- ZrPtS2Se2 [P3m1]: rev-vdW-DF2 (remark: without LO-TO splitting) highest phonon wavenumber at q = 0 (without LO–TO splitting) 311 cm⁻¹
- TaNb2C3 [C2/c]: PET-OMat-S (machine-learned potential) bulk modulus 295 GPa
- HgMnTe<sub>2</sub> [P-4m2]: r²SCAN (remark: not the ground state) computed band-gap energy 0.19 eV
- HfTa<sub>2</sub>Nb<sub>3</sub>C<sub>6</sub> [Cm], +3% biaxial strain in the (100) plane: PBE DOS near E<sub>F</sub> (about ±0.4 eV) 0.331 states/eV per atom
- Ge3Si2 [R-3m], -2.4% biaxial strain in the (0001) plane: r²SCAN volume 20.9 A^3/atom
- Y2AlBN4 [Pm]: HSE06@PBE computed direct gap E<sub>g</sub>,dir 1.656 eV
- NiAs-type VS [P63/mmc]: LDA volume 12.5 A^3/atom [measured: volume 14.21 Å³/atom (diffraction)]
- LiLu<sub>4</sub>AlSe<sub>8</sub> [F-43m]: PBE computed direct gap E<sub>g</sub>,dir 0.661 eV
- ZrGeSi<sub>2</sub>O<sub>8</sub> [P2/m], +1% biaxial strain in the (100) plane: PBE directionally averaged hole effective mass (harmonic mean) 1.702 m_0, elastic strain energy 2.320 meV/atom, mean in-plane stress σ<sub>∥</sub> (positive = tensile) 3.899 GPa
- Na<sub>2</sub>WO<sub>4</sub> [Fd-3m]: LDA effective mass of electrons 0.53 m_0
- ScB<sub>2</sub>Sb<sub>3</sub> [P-6m2]: PBE+D3(BJ) DOS near E<sub>F</sub> (about ±0.4 eV) 0.495 states/eV per atom
- CdSnAl<sub>4</sub>O<sub>8</sub> [C2/m]: SevenNet-l3i5 (machine-learned potential) ΔE<sub>f</sub> -2.11 eV atom⁻¹